Calculated properties

crystal  space group  experimental value  theory  Eg^dir (evGW₀) [eV]
gallium(III) sulfide  No. 164  Ga2S3 (Cc): band gap 3.2 eV  evGW0 from r2SCAN  1.75
cadmium diarsenide  No. 98  -  evGW0 from r2SCAN  1.56
BaZnOTe  No. 160  -  evGW0 from r2SCAN  3.53
Zn2Al2S5  P21  -  evGW0 from r2SCAN  5.03
CaGe4O9  No. 5  -  evGW0 from r2SCAN  6.36
half-Heusler TiPtGe  No. 216  -  evGW0 from r2SCAN  2.15
Ge3P4  No. 215  -  evGW0 from r2SCAN  0.95
YGa3N4  No. 8  -  evGW0 from r2SCAN  3.02
strontium magnesium tungstate  No. 87  optical gap 3.6 eV (onset of absorption, approximate)  evGW0 from r2SCAN  5.46
double perovskite barium zinc tungstate  -  -  evGW0 from r2SCAN  5.12
Sc4In2O9  No. 165  -  evGW0 from r2SCAN  6.14
wolframite-type scandium niobate  No. 13  band gap 4.8 eV (monoclinic wolframite-type, powder, UV-vis diffuse reflectance)  evGW0 from r2SCAN  5.91